First-principles data

CaMoO4 (I41/a), (001) surface, 5.5 Å film / r²SCAN / ionization energy 7.69 eV
InTe (R3m, no. 160), 2D sheet, 3-layer slab / LDA (remark: doubtful) / ionization energy 5.12 eV
(010) ordered Sc0.5Al0.5N surface (Pmmn, no. 59), d_slab = 4.4 Å / LDA / ionization energy 4.19 eV
(110) SiO2 surface (I-4, no. 82), d_slab = 6.2 Å / LDA / ionization energy 8.17 eV; vs expt.: SiO2 (amorphous): ionisation energy = 9.4 eV
(110) zinc-blende BP surface, d_slab = 20.9 Å / HSE06@PBE / ionization energy 5.89 eV
(010) InScAl2O6 surface (P21/c, no. 14), d_slab = 7.7 Å / LDA / ionization energy 6.62 eV
(11-20) ordered PbS0.5Se0.5 surface (P3m1, no. 156), d_slab = 10.4 Å / HSE06 / ionization energy 4.77 eV
(001) RbSO2F surface (P21/m, no. 11), d_slab = 20.4 Å / PBE0@PBE / ionization energy 7.74 eV
TiO2(B) (C2/m, no. 12), (100) surface plane, d_slab = 11.7 Å / PBEsol / ionization energy 7.55 eV; vs expt.: TiO2 (anatase, I41/amd): ionisation energy = 7.3 eV (valence band maximum relative to vacuum)
(110) GaP surface, d_slab = 15.4 Å / LDA / ionization energy 5.41 eV; vs expt.: ionisation energy = 5.98 eV (single crystal, (110) face, 1x1 surface)
(010) AlGa2B3N6 surface (Cm, no. 8), d_slab = 4.3 Å / HSE03 / ionization energy 5.52 eV
Si3H, 2D sheet, Br substituted for the outermost H atoms / WC / ionization energy 5.28 eV
AlAs, (110) surface slab, thickness ≈ 14 Å, Sb substituted for the outermost As / PBE / ionization energy 4.73 eV
orthorhombic GeS (Pnma, no. 62), 2D sheet, 1-layer / rev-vdW-DF2 / ionization energy 5.11 eV; vs expt.: GeS (orthorhombic (GeS-type, Pnma)): ionisation energy = 5.7 eV (photoemission)
marcasite-type FeSe2 (Pnnm), (010) surface, 11.6 Å film / HSEsol (remark: doubtful) / ionization energy 5.49 eV
rhombohedral Sb2Se3 (R-3m), sheet, 3 layers / r2SCAN+D4 / ionization energy 5.26 eV; vs expt.: Sb2Se3 (orthorhombic, Pbnm setting, Pnma): ionisation energy = 5.13 eV ((100) face, XPS valence band edge and secondary electron cut-off)
zinc-blende AlP (F-43m), (110) surface, 9.7 Å film / PBE0@PBE / ionization energy 6.54 eV
2H-WSSe (P63mc), sheet, 3 layers / HSE06 (remark: doubtful) / ionization energy 3.95 eV
ordered GeS0.5Se0.5 (P21/m, no. 11), 2D sheet, 3-layer slab / rev-vdW-DF2 / ionization energy 4.88 eV; vs expt.: GeS0.5Se0.5 (alloy, Pnma): ionisation energy = 5.6 eV (XPS)
MoSSe (Cm, no. 8), 2D sheet, 2-layer slab / r2SCAN+D3(BJ) (remark: doubtful) / ionization energy 5.46 eV
(110) AlSb surface, d_slab = 4.4 Å / PBE / ionization energy 4.94 eV; vs expt.: ionisation energy = 5.22 eV (single crystal, (110) face, 2e+17 carriers per cm³, 300 K, p-type, photoemission threshold)
PbCdSe2 (Pmn21), (100) surface, 6.1 Å film / PBE / ionization energy 4.89 eV
WSe2, 2D sheet / r²SCAN / ionization energy 5.29 eV
(110) rock-salt SrTe surface, d_slab = 7.0 Å / vdW-DF / ionization energy 3.43 eV
ordered WSe0.5Te1.5 (C2/m, no. 12), 2D sheet, 2-layer slab / LDA / ionization energy 4.81 eV
(11-20) ordered Mg0.5Cd0.5S surface (P3m1, no. 156), d_slab = 12.2 Å / PBE+D3 / ionization energy 6.21 eV
BiSbTe3 (R3m, no. 160), 2D sheet, 2-layer slab / HSE06@PBE (remark: doubtful) / ionization energy 4.81 eV
AlN (F-43m), (110) surface, 9.3 Å film / RPBE / ionization energy 5.46 eV; vs expt.: AlN (P63mc): ionisation energy = 9.5 eV (air-exposed epitaxial film, unchanged after sputter and anneal, synchrotron ARUPS)
ordered GaSe0.625Te0.25S0.125, 2D sheet / MS2 / ionization energy 5.87 eV
CdBrI (P3m1, no. 156), 2D sheet, 2-layer slab / r2SCAN+rVV10 (remark: doubtful) / ionization energy 6.82 eV
(010) polar orthorhombic HfO2 surface (Pca21, no. 29), d_slab = 10.0 Å / HSE06@PBE / ionization energy 8.24 eV
PbSnS2 (P21/m, no. 11), 2D sheet, 2-layer slab / LDA / ionization energy 4.31 eV